PBE gives a Cl-on-S substitution (Cl_S) (site 2 of 3) in wurtzite-stannite Cu2CdGeS4 [#31] (1 in 16) a net μ_spin per cell of 0.926 μB and a largest local magnetic moment (spin contribution) of 0.180 μB.
r2SCAN+rVV10 predicts that a neutral missing Cu atom (v_Cu) (site 1 of 2) in PdCu3 [#123] (under -2% of biaxial strain in the (001) plane, 32-atom cell) has an electronic DOS in a window of about ±0.4 eV centered on the Fermi energy of 0.327 states/eV per atom.
r2SCAN predicts that cubic BaSnO3 [#221] has a Voigt–Reuss–Hill shear modulus of 105.4 GPa, an aggregate Young's modulus Y (VRH) of 260.4 GPa, a C11 of 302.2 GPa, a C12 of 95.27 GPa, a C44 of 106.6 GPa and a polycrystalline Poisson's ratio ν (Hill average) of 0.236. As measured, BaSnO3 (Pm-3m) has a shear modulus of 99.9 GPa (ceramic, 298 K, 95% dense), a Young's modulus of 244 GPa (cubic, ceramic) and a Poisson's ratio of 0.221 (polycrystal, 95% dense, ultrasonic pulse-echo).
BLYP predicts that the (010) surface of Nb2SC [Imm2] (4.8 Å film) (remark: doubtful: it includes the strain energy of another functional's geometry) has a surface energy γ of 1.85 J/m^2.
PBE predicts that PbSrHf2O6 [#123] (remark: doubtful) has a direction-averaged hole mass mh (harmonic mean) of 1.546 m_0.
PET-OMat-S (machine-learned potential) gives CdMn3Te4 [#164] (remark: not the ground state; without LO-TO splitting) a top zone-centre optical mode of 147 cm^-1.
LDA gives a neutral N vacancy (next to 4 Al) in GaAlNP [P3m1] (under -1% of biaxial strain in the (0001) plane (on the ordered crystal's own axes), 32-atom cell) an average nearest-neighbor outward relaxation at the defect site of 0.012 Å and a displacement d_max of the most displaced host atom of 0.225 Å.
PBE predicts that the (010) facet of PtPdGeSi [#11] (3.6 Å film) has an electronic DOS in a window of about ±0.2 eV centered on the Fermi energy of 0.635 states/eV per atom.
PET-OMAD-S (machine-learned potential) predicts that the (11-20) facet of ZnSnN2 [#187] (7.4 Å film) has a surface energy γ of 1.05 J/m^2.
r2SCAN predicts that a neutral N vacancy in rock-salt HfN [Fm-3m] (32-atom cell, N-rich) (remark: doubtful: it includes the strain energy of another functional's geometry) has a defect formation enthalpy ΔHf of 3.54 eV.
PET-OMat-S (machine-learned potential) gives HfZr2N3 [#139] a softest optical mode frequency at q = 0 (negative if unstable) of 134.2 cm^-1.
rev-vdW-DF2 gives a Bi-on-Te substitution (Bi_Te) (site 2 of 2) in SnSb2Se2Te2 [#160] (1 in 8) a ΔE_sub of 0.60 eV.
PBE predicts that the (110) surface of K2NaCl3 [I4/mmm] (9.3 Å film) has a calculated bandgap of 4.81 eV.
PBE gives Zr2VN3 [#164] an electronic DOS in a window of about ±0.4 eV centered on the Fermi energy of 0.511 states/eV per atom, a spin polarization near EF of 18.82 % and a largest local magnetic moment (spin contribution) of 0.593 μB.
r2SCAN+D3(BJ)-ATM predicts that the (001) surface of HfTiN2 [Pmmn] (15.8 Å film) has an electronic DOS in a window of about ±0.2 eV centered on the Fermi energy of 0.363 states/eV per atom.
revPBE gives the (10-10) facet of Pb4S3Se [#166] (3.7 Å film) a calculated direct gap Eg,dir of 1.043 eV.
PET-MAD-S 1.6 (machine-learned potential) gives the (11-20) facet of alpha-GeTe (4.2 Å film) a surface energy γ of 0.22 J/m^2.
MACE-MPA-0+D3(BJ) (machine-learned potential) predicts that ScAlN2 [#59] has a formation energy per atom of -1.68 eV atom⁻¹.
PBE+D3(BJ) gives a neutral missing Mo atom (v_Mo) (site 4 of 4) in Mo4SSe7 [#8] (24-atom cell, from the pure elements) a defect formation enthalpy ΔHf of 5.03 eV.
PBE gives a sheet of TiMoTe2Se2 a ΔE_mix vs. isostructural 2D TiMoSe4 and 2D TiMoTe4 of -7.737 meV/atom.
PBE predicts that the (100) facet of HgCd2SeTe2 [#119] (9.2 Å film) has an ionisation energy of 5.21 eV.
MACE-MPA-0 (machine-learned potential) predicts that VW2Si4Ge2 [#8] has an atomic volume of 13.9 Å^3/atom.
HSE06 gives the (111) surface of C [Fd-3m] (16.4 Å film, hydrogen-capped) a calculated bandgap of 3.24 eV. In experiments on bulk C (diamond, Fd-3m), the band gap is 5.5 eV (bulk).
PBEsol predicts that Na4Ni2AlGaF14 [#12] (remark: not the ground state) has a formation energy per atom of -2.61 eV atom⁻¹.